With PBE0, we obtain for Li2ZrTeO6 in R3 (+1.6% biaxial strain in the (0001) plane, other dimensions held) a calculated direct band gap of 5.476 eV. With HSE06, we obtain for HfKLaO6Ti in F-43m, cubic a calculated direct band gap of 3.890 eV. Calculations on rhombohedral β-CCuNS with GW (G₀W₀@PBE) yield a calculated direct band gap of 3.343 eV. Experiment gives CCuNS (rhombohedral beta-CCuNS, R3m) a smallest direct gap of 3.84 eV (film, UV-vis absorption). Calculations on stishovite (O2Si) (at 1.5 GPa) with HSE06@PBE yield a calculated direct band gap of 7.242 eV. In the lab, O2Si (P42/mnm) at ambient pressure shows an optical gap of 8.75 eV (single crystal, 290 K, optical absorption threshold). With PBEsol, we obtain for a sheet of Sb2Se3 a calculated direct band gap of 0.779 eV. With r2SCAN, we obtain for ordered ZnS0.625Se0.375 in P3m1, trigonal (+1% biaxial strain in the (0001) plane) a calculated direct band gap of 2.034 eV. Calculations on diamond cubic Si in Fd-3m with PBE yield a calculated direct band gap of 2.549 eV. Experiment gives it a smallest direct gap of 3.48 eV. Calculations on InBN2 in P-4m2 (+1% uniaxial strain along [110]) with GW (G₀W₀@PBE) yield a calculated direct band gap of 1.403 eV. With PBEsol, we obtain for Al4As5Ga4Sb3 in Pm, monoclinic (remark: doubtful: the gap is so narrow that the bands may be crossed or inverted) a calculated direct band gap of 0.128 eV. Calculations on ScAlO3 in R32 (+0.75% biaxial strain in the (10-10) plane) with HSE06 (remark: doubtful: the step to a band edge, which was taken from another method's bands, may not hold here) yield a calculated direct band gap of 6.415 eV. Calculations on zincblende CdSe with GW (G₀W₀@LDA) yield a calculated direct band gap of 1.031 eV. Experiment gives it a band gap of 1.7 eV (sphalerite, 300 K, direct). Calculations on BeCdClN in P3m1, trigonal with HSE06@PBE yield a calculated direct band gap of 1.512 eV.